{"formula": "BeTe1−xSx (x = 0.077)", "sg": "F-43m", "case": "random-alloy phase", "xc": "r2SCAN", "volume [Å³/atom]": 21.9}
{"formula": "CaNb2O3(PO4)2", "sg": "C2/c", "xc": "r2SCAN", "volume [Å³/atom]": 13.2}
{"formula": "Ta0.75Hf0.25Al3", "sg": "I4/mmm", "case": "random alloy", "xc": "r2SCAN", "volume [Å³/atom]": 16.0}
{"formula": "MgGeS3", "sg": "P21/c", "xc": "r2SCAN+rVV10", "volume [Å³/atom]": 24.3}
{"formula": "CuIrO4", "sg": "Cmmm", "xc": "r2SCAN", "volume [Å³/atom]": 10.2}
{"formula": "Tl3SnCl7", "sg": "Cm", "xc": "r2SCAN+rVV10", "volume [Å³/atom]": 31.3}
{"formula": "PbSe1−xSx (x = 0.889)", "sg": "Fm-3m", "case": "random-alloy phase", "xc": "r2SCAN+rVV10", "volume [Å³/atom]": 26.5}
{"formula": "Cd0.233Sr0.767CN2", "sg": "R-3m", "case": "random alloy", "xc": "r2SCAN", "volume [Å³/atom]": 16.1}
{"formula": "SrTixRu1−xO3 (x = 0.5)", "sg": "Pm-3m", "case": "random-alloy phase", "xc": "r2SCAN", "volume [Å³/atom]": 12.0}
{"formula": "PtSeS", "sg": "P-3m1", "case": "random alloy", "xc": "r2SCAN+rVV10", "volume [Å³/atom]": 20.1}
{"formula": "CdxTi1−xS (x = 0.938)", "sg": "P63mc", "case": "random-alloy phase", "xc": "r2SCAN+rVV10", "volume [Å³/atom]": 24.9}
{"formula": "Cd3ZnTe4", "sg": "I-42m", "xc": "r2SCAN+rVV10", "volume [Å³/atom]": 32.8}
{"formula": "Nb5Se3Te", "sg": "I4/m", "case": "random-alloy phase", "xc": "r2SCAN", "volume [Å³/atom]": 19.8}
{"formula": "Cu3As0.375Sb0.625Se4", "sg": "I-42m", "case": "random alloy", "xc": "r2SCAN", "volume [Å³/atom]": 22.2}
{"formula": "Sc5Si1.5Sn1.5", "sg": "P63/mcm", "case": "random-alloy phase", "xc": "r2SCAN", "volume [Å³/atom]": 21.5}
{"formula": "Bi2O(SO4)2", "sg": "P-1", "xc": "r2SCAN", "volume [Å³/atom]": 13.7, "experimental value": "volume = 13.49 Å³/atom (diffraction)"}